First-principles data

At the HSE06 hybrid DFT level, TlAuO in I-4m2 shows a calculated band gap of 1.43 eV. At the DFT (PBE) level, BaRhBi in P6₃/mmc shows a calculated band gap of 0.00 eV. At the HSE06 hybrid DFT level, CoHf₂SbTe₂ in R3m shows a calculated band gap of 0.48 eV. At the r2SCAN meta-GGA level, Li₃AsF₆ in P1̄ shows a calculated band gap of 5.64 eV. At the r²SCANh level, Li₄Cu₂Se₃ in C2/m shows a calculated band gap of 2.35 eV. According to HSE06 hybrid DFT, MgGa2Te4 in Pc has a calculated band gap of 2.09 eV. According to HSE06 hybrid DFT, Ba₂AsCl in I4₁/amd has a calculated band gap of 1.08 eV. According to r2SCAN meta-GGA, KNiF₅ in C2/c has a calculated band gap of 0.40 eV. At the HSE06 hybrid DFT level, Pb₂O(OH)I in C2/m shows a calculated band gap of 2.87 eV. According to DD-RSH-CAM with spin-orbit coupling, Cs₂K₃AgAs₂ in R3̄m has a calculated band gap of 1.87 eV. When Bi2Te1.5S1.5 (alloy, R-3m) is measured, the band gap is 0.2 eV (ARPES at 10-80 K). At the DFT (PBE) level, Bi4Te3S3 in Pm shows a calculated band gap of 0.69 eV. According to r2SCAN meta-GGA, Ca2Mn2O5 in Pbam has a calculated band gap of 1.86 eV. At the HSE06 hybrid DFT level, Pd₂Se₃S in P2₁ shows a calculated band gap of 0.71 eV. At the DD-r²SCANH with spin-orbit coupling level, MgHfF6 in Fm-3m shows a calculated band gap of 13.83 eV. At the DFT (PBE) level, Lu₂OsIr in Fm3̄m (no spin) shows a calculated band gap of 0.00 eV. At the an optimally tuned hybrid with spin-orbit coupling level, Rb₂CuInI₆ in P1 shows a calculated band gap of 2.12 eV.